Simulation summary

DFT (PBEsol) run on ordered Sn₀.₅Ge₀.₅O₂ (P4̄2₁m) finished: V/N = 10.8 Å³/atom
SevenNet-l3i5+D3(BJ) (machine-learned potential) run on HfZrCl₄F₄ (P2) finished: V/N = 22.3 Å³/atom
DFT (PBE) run on Ni₆Si₂Ge (P6̄), at 5 GPa finished: V/N = 11.2 Å³/atom
HSE06@PBE run on Sb₂SeTe₂, ultrathin sheet, +1.2% biaxial strain in its plane (remark: doubtful) finished: ionization potential = 5.13 eV
DFT (PBE) run on CdHgZn2S4 (Cm), -2.4% biaxial strain in the (010) plane finished: electron effective mass m* = 0.12 m₀
rev-vdW-DF2 run on Ge₄S₂SeTe (Pm) finished: lattice parameter a = 4.460 Å, cell length b = 3.867 Å, c-axis length = 21.97 Å, calculated density = 4.919 g cm⁻³, average distance from each atom to its closest neighbor = 2.518 Å, angle β between the conventional lattice vectors a and c = 90.36 °
DFT (PBEsol) run on MnCo₇ (P4/mmm) finished: N(E) within ~0.2 eV of EF = 1.480 states/eV per atom, spin polarization ratio near the Fermi energy = -20.96 %, maximum local spin moment = 1.718 μ_B
DFT (PBEsol) run on C₂Si₃ (Imm2) finished: E_form = 0.30 eV atom⁻¹
MACE-MPA-0+D3(BJ) (machine-learned potential) run on CdCl2-type NiCl2 (R-3m) (remark: without LO-TO splitting) finished: highest phonon wavenumber at q = 0 (without LO–TO splitting) = 254 1/cm
DFT (PBE) run on NbSiC₂ (R3m) finished: E_form = 0.10 eV atom⁻¹
r²SCAN+D3(BJ) run on β-BiI (C2/m) finished: V/N = 40.9 Å³/atom; vs expt.: volume 39.78 Å³/atom (diffraction)
hybrid DFT (HSE06) run on Mg₄HfTiO₈ (P222₁), +1.6% biaxial strain in the (001) plane finished: computed bandgap = 5.33 eV